Task: estimate the DFT-LDA result for H₂CdO₂ [P-3m1, no. 164].
Answer: atomic volume 8.9 Å³/atom
Experiment gives H2CdO2 (Cm) a volume of 9.85 Å³/atom (diffraction).

Task: estimate the optB88-vdW result for wurtzite boron nitride.
Answer: atomic volume 6.0 Å³/atom
In experiments on BN (F-43m), the volume is 5.91 Å³/atom (diffraction).